DFT results

MACE-MPA-0 (machine-learned potential) gives CoPd (#65) (+2% [001] uniaxial strain) an energy difference ΔE with respect to the unstrained lattice of 1.711 meV atom⁻¹ and a stress along the uniaxial loading direction (positive for tension) of 2.087 GPa.

PET-OMat-S (machine-learned potential) gives Co2PtSi6 (P-3m1) a bulk modulus B0 of 146 GPa.

LDA (VWN) predicts that Ti3Mo (Fm-3m) has a net magnetic moment μ of 0.0 μ_B/atom.

r2SCAN+D3(BJ) predicts that S6SnTaTi (#156) has a density of states N(E) averaged over approximately EF ± 0.2 eV of 0.274 states/eV per atom.

PBE0 gives CdSnF6 (R-3) (+4.5% biaxial strain in the (0001) plane) a calculated direct band gap of 6.639 eV.

GFN1-xTB (tight binding) gives CoNiSi4 (#123) (uniaxial [100] strain of +1.5%, laterally clamped) an energy difference ΔE with respect to the unstrained lattice of 1.947 meV atom⁻¹ and a stress along the uniaxial loading direction (positive for tension) of 2.664 GPa.

DFT (PBEsol) predicts that tetragonal germanium dioxide (+0.8% [100] uniaxial strain) (remark: without LO-TO splitting) has a highest Γ-point phonon frequency of 813 cm⁻¹. Measurements on unstrained GeO2 (rutile-type, P42/mnm) find a highest zone-centre phonon of 873 cm⁻¹ (300 K, micro-Raman spectroscopy).

DFT (PBE) predicts that AgZrS2 (R3m) has a cell volume per atom of 20 Å³/atom.

DFT (PBE) gives AsBiCd2S6 (#163) a relative energy vs. the P-31m ordering with 67% heteroatomic pairs of -5.054 meV atom⁻¹.

DFT (LDA) gives Ge7Si (#25) ((100)-plane biaxial strain: +3%, cell clamped out of plane) a wavenumber of the lowest-lying optical phonon at the Brillouin zone centre (negative if imaginary) of 78.52 cm⁻¹.

DFT (PBEsol) predicts that YAlSe3 (R32) (-2% biaxial strain in the (0001) plane) has a lattice strain perpendicular to the (0001) planes of 2.107 %.

HSE06@PBE predicts that Ba2InSbSe5 (#36) (-3% biaxial strain parallel to (001)) has a calculated direct band gap of 2.144 eV.

PW91 gives Hf2NbSi4Ta (#47) (remark: doubtful: it includes the strain energy of another functional's geometry) a formation energy per atom of -0.3 eV per atom.

DFT (PBE) gives wurtzite beryllium sulfide (remark: without LO-TO splitting) a highest Γ-point phonon frequency of 595 cm⁻¹.

DFT (PBE) gives GeO4Ti (#216) (fixed SnGeO4 cell) an avg. NN distance rNN of 1.813 Å and an average nearest-neighbor distance at the 4-coordinate Ti site of 1.858 Å.

PBE0@PBE predicts that cadmium chloride (#166) (fixed CdBr2 cell) has a calculated electronic band gap of 5.5 eV. Experiment gives unstrained CdCl2 (R-3m) a band gap of 6.4 eV (single crystal, near-normal-incidence reflectance).

DFT (r2SCAN) predicts that HfMoSi5W2 (#8) has a mass density of 9.899 g/cm3, an avg. NN distance rNN of 2.589 Å, a cell parameter a of 12.49 Å, a lattice parameter b of 4.600 Å, a c-axis lattice parameter of 4.681 Å and a conventional unit-cell parameter β of 102.5 deg.

rev-vdW-DF2 predicts that PbS2Se2W (#156) has a cell volume per atom of 22 Å³/atom.

PET-OMat-S (machine-learned potential) predicts that Al2InN3 (#164) (+2% biaxial strain parallel to (0001)) has a cell volume per atom of 10 Å³/atom.

DFT (PBEsol) predicts that Ba2BrCuO2 (#166) has a wavenumber of the lowest-lying optical phonon at the Brillouin zone centre (negative if imaginary) of 44.83 cm⁻¹.

DFT (r2SCAN) predicts that a sheet of carbon (-1.6% in-plane biaxial strain) (remark: doubtful) has a vacuum work function of 4.1 eV.

MEAM (force field) predicts that Ni5Pd3 (#6) (+1.2% biaxial strain parallel to (001)) has an energy difference ΔE with respect to the unstrained lattice of 3.945 meV atom⁻¹ and an average in-plane stress (σxx + σyy)/2 (tensile > 0) of 4.039 GPa.

DFT (PBE) predicts that CdZn2Ga2O6 (R3m) has a calculated electronic band gap of 0.4 eV.

SCAN predicts that orthorhombic tridymite (silica) (#20) has an effective mass of electrons of 0.54 m_e. Measurements on SiO2 (amorphous) find an electron mass of 0.5 m_e (film, tunnelling effective mass, thermally grown thin oxide, Fowler-Nordheim tunnelling).